Be10Mn3O16 (P2/m) by r2SCAN+U => volume 7.7 Å³ per atom
CsBeF3 (Pm-3m) by r2SCAN0 => volume 12.5 Å³ per atom [observed: CsBeF3 (Pnma): volume 18.54 Å³/atom (diffraction)]
NaTaCl6 (P42/m) by r2SCAN+rVV10 => volume 25.8 Å³ per atom [observed: NaTaCl6 (P21/c): volume 26.33 Å³/atom (diffraction)]
Ba2SrSb2 (Pnma) by r²SCAN => volume 42.4 Å³ per atom
Tl5BiO4 (P1), ISPIN = 1 by r²SCAN => volume 24.3 Å³ per atom
NiRhP (P4/nmm) by r²SCAN => volume 11.8 Å³ per atom
rhombohedral GdOF by GGA-PBE => volume 14.2 Å³ per atom
SrSiF6 (I4/m) by r2SCAN0 => volume 16.4 Å³ per atom
La4Mg2PdSi3 (Immm) by r²SCAN => volume 25.5 Å³ per atom
Li3Fe3TiO8 (R-3m) by r2SCAN+U => volume 9.9 Å³ per atom
RbBeP (Cmce) by r2SCAN+rVV10 => volume 23.6 Å³ per atom
NiFeO3 (R32) by r2SCAN+rVV10 => volume 9.3 Å³ per atom
Rb2AuSn (I-42m) by GGA-PBE => volume 48.9 Å³ per atom
Hf6Nb2Ni2Al9 (P-6m2) by r²SCAN => volume 16.7 Å³ per atom
Y4PdGa12 (Im-3m) by r²SCAN => volume 18.6 Å³ per atom
BaAg4TeSe2 (R-3m) by r2SCAN+rVV10 => volume 25.6 Å³ per atom